When Au3NbTe4 [P-43m] is calculated with GGA-PBEsol, the volume per atom is 29.6 A^3/atom.
We ran GGA-PBEsol on BHf4O3 [Pm-3m] and found that its formation energy is -2.02 eV per atom.
When InGaAlAs3 [I4mm] is calculated with SCAN, the N(E) within ~0.2 eV of EF is 0.318 states/eV per atom.
We ran GGA-PBEsol on SnGe4S3Te2 [R3m] (remark: doubtful: the gap is so narrow that the bands may be inverted) and found that its conduction-band effective mass is 0.13 m0.
When orthorhombic O4PV [Cmcm] (spins parallel) is calculated with GGA-PBEsol, the volume per atom is 10.6 A^3/atom. Experiment gives O4PV (Cmcm) a volume of 10.65 Å³/atom (diffraction).
We ran MACE-MPA-0+D3(BJ) (machine-learned potential) on InPTeZn [R3m] and found that its incompressibility is 62 GPa.
When anti-CdI2-type ditantalum carbide (-1.5% biaxial strain in the (10-10) plane) is calculated with r²SCAN, the c-axis lattice parameter is 4.871 angstrom, the density is 15.24 g cm⁻³, the average nearest-neighbor distance is 2.173 angstrom, the shortest C–neighbor distance in the first coordination shell is 2.173 angstrom, the longest C–X distance (X = first-shell neighbor) is 2.197 angstrom and the strain perpendicular to the (10-10) plane is 1.067 %. Measurements on unstrained Ta2C (P-3m1) find a density of 15.1 g/cm³ (298 K). Measurements on unstrained Ta2C (hexagonal, P-3m1) find a = 3.1, c = 4.93 Å.
When CrTa3Zr2 [R-3m] is calculated with GGA-PBEsol, the volume per atom is 18.4 A^3/atom.
When Ge5NiTaTi [P4/mmm] is calculated with TM (remark: doubtful: it includes the strain energy of another functional's geometry), the formation energy is -0.13 eV per atom.
When Ag2MgS4Sn [I-42m] is calculated with PET-OMAD-S (machine-learned potential), the formation energy is -0.54 eV per atom.
We ran GGA-PBEsol on Al3InN6Sc2 [P1] (remark: doubtful) and found that its direction-averaged hole mass mh (harmonic mean) is 1.895 m0.
When GdPdSn [P-62m] (on the lattice of GdPdAl) is calculated with HISS, the calculated Eg is 0.00 eV.